DFT results

r2SCAN+rVV10 run on Sn2TiSe6 in #12, (001) plane strained biaxially by -2% finished: volume = 24.5 Å³ per atom
HSE06 run on cubic perovskite NbCaO3 in #221 finished: volume = 12.6 Å³ per atom
HISS run on Mg4IrCu in I422, at 7.5 GPa finished: volume = 16.6 Å³ per atom
EAM (force field) run on CuPd7 in #225 finished: volume = 14.4 Å³ per atom
PET-MAD-S 1.6 (machine-learned potential) run on BeHF in #24 finished: volume = 10.5 Å³ per atom
PET-OMAD-S (machine-learned potential) run on SbTe5 in P2/m finished: volume = 31.2 Å³ per atom
Tersoff (force field) run on ordered Si0.5Ge0.5 in #186 finished: volume = 21.3 Å³ per atom
SG4 run on InCuAgSc in #216, (001) plane strained biaxially by -1% finished: volume = 17.2 Å³ per atom
PET-OMat-S (machine-learned potential) run on TaNb5Ru2 in I4/mmm finished: volume = 17.2 Å³ per atom
GFN1-xTB (tight binding) run on titanium nitride in #189 finished: volume = 9.8 Å³ per atom [experiment: TiN (Fm-3m): volume = 9.49 Å³/atom (diffraction)]
PET-OMat-S (machine-learned potential) run on 1T-palladium diselenide finished: volume = 20.7 Å³ per atom [experiment: PdSe2 (Pbca): volume = 21.20 Å³/atom (diffraction)]
r2SCAN run on SnCu2 in #129 finished: volume = 15.7 Å³ per atom
PET-OMAD-S (machine-learned potential) run on B3 magnesium selenide, P = 0.5 GPa finished: volume = 25.9 Å³ per atom
PET-OMat-S+D3(BJ) (machine-learned potential) run on Al3AsSb2 in #119, +1.5% [001] uniaxial strain finished: volume = 27.0 Å³ per atom
HSE12s+SOC run on RbTlSe in R3m finished: volume = 37.7 Å³ per atom
r2SCAN run on PbSiO4 in #20 finished: volume = 14.9 Å³ per atom